{"compound": "CSc2Sn MAX phase", "method": "r2SCAN+rVV10", "energy width of the hyperbolic regime [eV]": 0.45, "CIE 1976 a,b chroma": 10, "CIE L*": 79, "a* (+ red, − green)": 0.00, "b* value": 10, "minimum plasma energy over polarizations [eV]": 1.63}
{"compound": "Mo3Sb7", "space_group": "Im-3m", "method": "PBEsol, quasi-harmonic to first order", "αL (directional mean, 300 K, PBEsol) [ppm/°C]": 8.5, "average αL (PBEsol, 300–1000 K) [ppm/°C]": 8.8, "GGA-PBEsol mean Grüneisen coefficient at 300 K": 1.63, "thermal pressure coefficient αK_T at 300 K (PBEsol) [MPa/K]": 3.05}
{"compound": "BiPoTh", "space_group": "P4/nmm", "method": "r²SCAN", "ω_log (r2SCAN) [meV]": 8.8, "λ⟨ω²⟩ (r2SCAN) [meV²]": 29}
{"compound": "antiperovskite OSnSr3", "method": "r²SCAN", "magnetic moment [μB/atom]": 0.00}
{"compound": "Cd2Cl6Hf", "space_group": "P-1", "method": "HSE06+D3", "ΔEf [eV per atom]": -1.54}
{"compound": "As2CoMn", "space_group": "P-3m1", "method": "r²SCAN", "rms Fermi velocity [10⁵ m/s]": 6.62}
{"compound": "PtGeSe", "space_group": "P213", "experiment": "PtGeSe (Pca21): volume 18.24 Å³/atom (diffraction)", "method": "r²SCAN", "V/N [Å³/atom]": 18.6}
{"compound": "BaNiO2", "space_group": "Cmcm", "experiment": "volume 15.58 Å³/atom (diffraction)", "method": "r²SCAN", "V/N [Å³/atom]": 17.3}
{"compound": "HgPb2", "space_group": "I4/mmm", "method": "LDA", "V/N [Å³/atom]": 26.5}
{"compound": "TaCoGe", "space_group": "F-43m", "method": "r²SCAN", "magnetic moment [μB/atom]": 0.00}
{"compound": "BaNi2H6", "space_group": "P6/mmm", "method": "r²SCAN", "magnetic moment [μB/atom]": 0.00}
{"compound": "AsIrSc", "space_group": "Pnma", "method": "r²SCAN", "computed VBM–CBM gap [eV]": 0.00}